Calculated properties

We ran r²SCAN on the (100) surface of HfSnO4 in Cmmm (6.7 Å film) and found that its ionization energy is 8.00 eV.
We ran GGA-PBEsol on HfMoN2O2 (110) in C2/m (t_film = 11.2 Å) and found that its ionization energy is 5.99 eV.
When a sheet of MoSeTe in P63mc (2 layers) is calculated with r2SCAN+rVV10 (remark: doubtful), the ionization energy is 4.29 eV.
We ran PBE+D3 on the (010) surface of GeSiO4 in Pc (10.2 Å film) and found that its ionization energy is 8.04 eV.
When the (100) surface of InGaSb2 in Pmn21 (8.8 Å film) is calculated with HSE06, the ionization energy is 5.13 eV.
When an ultrathin sheet of Bi2Sb2SeTe5 in C2/m (1-layer slab) is calculated with r2SCAN+rVV10, the ionization energy is 5.24 eV.
When ordered In0.25Al0.75N (010) in Cm (t_film = 8.0 Å) is calculated with GGA-PBEsol, the ionization energy is 5.49 eV.
When ordered Al0.5In0.5N (110) in P4/mmm (t_film = 8.8 Å) is calculated with RPBE, the ionization energy is 3.61 eV.
When the (11-20) surface of NaBiSSe in R3m (8.3 Å film) is calculated with GGA-PBE, the ionization energy is 4.87 eV.
When the (10-10) surface of magnesium sulfide (MgS) in P6_3mc (t_film = 3.5 Å) is calculated with RPBE, the ionization energy is 5.85 eV.
When zinc-blende gallium arsenide (110) (t_film = 22.4 Å) is calculated with optB88-vdW, the ionization energy is 5.01 eV. As measured, the (110) surface of GaAs (F-43m) has an ionisation energy of 5.47 eV ((110) face).
We ran GGA-PBE on PtSeTe (11-20) in P3m1 (t_film = 3.9 Å) and found that its ionization energy is 4.30 eV.
We ran r²SCAN on Rb4PdPtC4 (010) in C2/m (t_film = 8.0 Å) and found that its ionization energy is 2.48 eV.
We ran WC on the (110) surface of orthorhombic tridymite (silica) in C222_1 (t_film = 4.4 Å) and found that its ionization energy is 8.35 eV. Measurements on SiO2 (amorphous) find an ionisation energy of 9.4 eV.
When hexagonal cadmium telluride (10-10) in P6_3mc (t_film = 4.0 Å) is calculated with GGA-PBEsol, the ionization energy is 5.33 eV. Measurements on CdTe (F-43m) find an ionisation energy of 5.78 eV.
When CuGaPCl (11-20) in R3m (t_film = 7.7 Å) is calculated with HSE06, the ionization energy is 6.19 eV.
When ordered Hf0.5Zr0.5O2 (010) in P2_1/m (t_film = 7.1 Å) is calculated with PBE0@PBE, the ionization energy is 7.40 eV.
We ran r²SCAN on an ultrathin sheet of ordered W0.5Mo0.5Se2 and found that its ionization energy is 5.39 eV.
We ran revPBE+D3(BJ) on Na3As-type rubidium antimonide (0001) (t_film = 5.6 Å) and found that its ionization energy is 1.93 eV. In the lab, Rb3Sb (P63/mmc) shows an ionisation energy of 2.2 eV (film, effective photoemission threshold of photocathode).
We ran GGA-PBE on CdHgSTe (11-20) in P3m1 (t_film = 4.4 Å) and found that its ionization energy is 5.54 eV.
When diamond cubic silicon (111) (hydrogen-terminated film, 6.3 Å thick) is calculated with r²SCAN, the ionization energy is 5.06 eV.
When the (100) surface of aluminum thiophosphate (AlPS4) in I-4 (t_film = 5.5 Å) is calculated with r²SCAN, the ionization energy is 6.42 eV.
We ran GGA-PBE on TiBrCl (100) in P4/nmm (t_film = 4.6 Å) and found that its ionization energy is 3.53 eV.
We ran r²SCAN on MgSc2GeO6 (010) in P2_1/c (t_film = 8.0 Å) and found that its ionization energy is 6.58 eV.
We ran revTPSS on an ultrathin sheet of In3Al2GaSe6 (remark: doubtful) and found that its ionization energy is 6.02 eV.
We ran GGA-PBE on ordered Sc0.5In0.5N (11-20) in P3m1 (t_film = 5.3 Å) and found that its ionization energy is 4.42 eV.
We ran r²SCAN on the (010) surface of gallium niobate (GaNbO4) in Cmmm (t_film = 10.0 Å) and found that its ionization energy is 7.52 eV.
We ran PBE0@PBE on zinc-blende silicon carbide (110) (hydrogen-terminated film, 4.6 Å thick) and found that its ionization energy is 6.23 eV.
We ran revTPSS on a sheet of 2H-WSSe in P63mc (4 layers) (remark: doubtful: the smearing may have much effect on the result) and found that its ionization energy is 3.40 eV.
We ran HSE06@PBE on PbSnS2 (010) in Amm2 (t_film = 10.2 Å) and found that its ionization energy is 5.23 eV.
We ran HSE06@PBE on the (100) surface of Si2CN4 in Aea2 (5.5 Å film) and found that its ionization energy is 7.31 eV.
When a sheet of Ga2SeS is calculated with rev-vdW-DF2 (remark: doubtful), the ionization energy is 6.35 eV.